{"formula": "Sb₂SeTe₂", "case": "sheet, uniaxially strained by +0.5% along a shortest lattice vector", "xc": "DFT (PBEsol)", "remark": "without LO-TO splitting", "ω_max(Γ) [cm^-1]": 186}
{"formula": "Ni₄ZnAl₃ intermetallic", "sg": "P4/mmm, #123", "xc": "PET-OMat-S (machine-learned potential)", "remark": "without LO-TO splitting", "ω_max(Γ) [cm^-1]": 357}
{"formula": "barium manganese chromium oxide Ba₂MnCrO₆", "sg": "P4/mmm, #123", "xc": "MACE-MPA-0 (machine-learned potential)", "remark": "without LO-TO splitting", "ω_max(Γ) [cm^-1]": 542}
{"formula": "titanium nitride TiN", "xc": "DFT-LDA", "remark": "without LO-TO splitting", "ω_max(Γ) [cm^-1]": 553}
{"formula": "InAlPSb", "sg": "P3m1, #156", "xc": "DFT (PBE)", "remark": "without LO-TO splitting", "ω_max(Γ) [cm^-1]": 322}
{"formula": "CdZnS2", "sg": "P-4m2", "case": "-0.5% biaxial strain in the (110) plane", "xc": "DFT (PBE)", "remark": "without LO-TO splitting", "ω_max(Γ) [cm^-1]": 293}
{"formula": "ZrN", "sg": "P63/mmc", "case": "-0.5% biaxial strain in the (11-20) plane", "xc": "DFT (PBEsol)", "remark": "without LO-TO splitting", "ω_max(Γ) [cm^-1]": 651}
{"formula": "ThPtPb intermetallic", "sg": "P6̄2m, #189", "xc": "PET-OMat-S (machine-learned potential)", "remark": "without LO-TO splitting", "ω_max(Γ) [cm^-1]": 129}
{"formula": "RuNi intermetallic", "sg": "P4/mmm, #123", "xc": "MACE-MPA-0 (machine-learned potential)", "remark": "without LO-TO splitting", "ω_max(Γ) [cm^-1]": 169}
{"formula": "tantalum niobium carbide TaNb₅C₅", "sg": "Cm, #8", "xc": "PET-OMat-S (machine-learned potential)", "remark": "without LO-TO splitting", "ω_max(Γ) [cm^-1]": 690}
{"formula": "cadmium magnesium sulfide Cd₂MgS₃", "sg": "P3m1, #156", "xc": "DFT (PBEsol)", "remark": "without LO-TO splitting", "ω_max(Γ) [cm^-1]": 355}
{"formula": "cubic BaF₂", "sg": "Fm3̄m, #225", "xc": "PBE+D3", "remark": "without LO-TO splitting", "ω_max(Γ) [cm^-1]": 238, "expt.": "highest zone-centre phonon 240.9 cm⁻¹ (fluorite, single crystal, 300 K, Raman spectroscopy)"}
{"formula": "β-PdCu", "xc": "EAM (force field)", "remark": "without LO-TO splitting", "ω_max(Γ) [cm^-1]": 205}
{"formula": "GeSSe", "sg": "P3m1, #156", "xc": "r2SCAN+D3(BJ)-ATM", "remark": "without LO-TO splitting", "ω_max(Γ) [cm^-1]": 364}
{"formula": "strontium calcium oxide Sr₂CaO₃", "sg": "P3̄m1, #164", "case": "(0001) biaxial strain, ε = +2.4%", "xc": "SevenNet-0 (machine-learned potential)", "remark": "without LO-TO splitting", "ω_max(Γ) [cm^-1]": 400}
{"formula": "lead oxide PbO", "case": "sheet, uniaxially strained by +1% along a shortest lattice vector", "xc": "rev-vdW-DF2", "remark": "without LO-TO splitting", "ω_max(Γ) [cm^-1]": 488}
{"formula": "B2 NiAl", "xc": "DFT (PBE)", "remark": "without LO-TO splitting", "ω_max(Γ) [cm^-1]": 293}
{"formula": "tantalum vanadium selenide TaVSe₅", "sg": "Pm, #6", "xc": "PET-OMAD-S (machine-learned potential)", "remark": "without LO-TO splitting", "ω_max(Γ) [cm^-1]": 397}
{"formula": "PbSi₂N₄", "sg": "Cc, #9", "xc": "PET-OMAD-S (machine-learned potential)", "remark": "without LO-TO splitting", "ω_max(Γ) [cm^-1]": 995}
{"formula": "mercury oxide HgO", "sg": "P3₂21, #154", "case": "(0001) biaxial strain, ε = +0.75%", "xc": "DFT-LDA", "remark": "without LO-TO splitting", "ω_max(Γ) [cm^-1]": 562}
{"formula": "Al3AsSb2", "sg": "I-4m2", "xc": "DFT-LDA", "remark": "without LO-TO splitting", "ω_max(Γ) [cm^-1]": 354}
{"formula": "Nb₂VRe intermetallic", "sg": "P2/m, #10", "case": "+1% strain applied along the [010] axis", "xc": "PET-OMat-S (machine-learned potential)", "remark": "without LO-TO splitting", "ω_max(Γ) [cm^-1]": 281}
{"formula": "gallium phosphide GaP", "sg": "P6₃/mmc, #194", "xc": "GFN1-xTB (tight binding)", "remark": "doubtful: it relaxed to a cell whose proportions differ from the given one's by over 8%; without LO-TO splitting", "ω_max(Γ) [cm^-1]": 387, "expt.": "GaP (zincblende, F-43m): highest zone-centre phonon 365 cm⁻¹ (quoted experimental phonon frequency)"}
{"formula": "BaLiAgGeSe₄", "sg": "I4̄, #82", "xc": "DFT (PBEsol)", "remark": "without LO-TO splitting", "ω_max(Γ) [cm^-1]": 320}
{"formula": "InGaSb2", "sg": "P3m1", "xc": "PBE+D3", "remark": "without LO-TO splitting", "ω_max(Γ) [cm^-1]": 219}
{"formula": "HfSnS4", "sg": "P-3m1", "case": "+1.2% biaxial strain in the (0001) plane", "xc": "PBE+D3(BJ)", "remark": "without LO-TO splitting", "ω_max(Γ) [cm^-1]": 345}
{"formula": "CdCO₃", "sg": "R3̄c, #167", "case": "with the lattice vectors of MgCO₃", "xc": "DFT (PBE)", "remark": "without LO-TO splitting", "ω_max(Γ) [cm^-1]": 1537}
{"formula": "potassium cadmium iodide KCdI₃", "sg": "Pm3̄m, #221", "xc": "r2SCAN meta-GGA", "remark": "without LO-TO splitting", "ω_max(Γ) [cm^-1]": 115}
{"formula": "Al₅P₂As₃", "sg": "I4̄m2, #119", "case": "+2% strain applied along the [100] axis", "xc": "DFT (PBEsol)", "remark": "without LO-TO splitting", "ω_max(Γ) [cm^-1]": 437}
{"formula": "mercury tin sulfide Hg₂SnS₃", "sg": "P3̄m1, #164", "case": "with the lattice vectors of Cd₂SnS₃", "xc": "DFT (PBEsol)", "remark": "without LO-TO splitting", "ω_max(Γ) [cm^-1]": 209}
{"formula": "zirconium tin sulfide ZrSnS₄", "case": "sheet, +0.8% in-plane uniaxial strain perpendicular to the shortest lattice vector", "xc": "PET-MAD-S 1.6 (machine-learned potential)", "remark": "without LO-TO splitting", "ω_max(Γ) [cm^-1]": 350}
{"formula": "InGa₂PBi₂", "sg": "P3m1, #156", "xc": "PET-OMat-S (machine-learned potential)", "remark": "without LO-TO splitting", "ω_max(Γ) [cm^-1]": 302}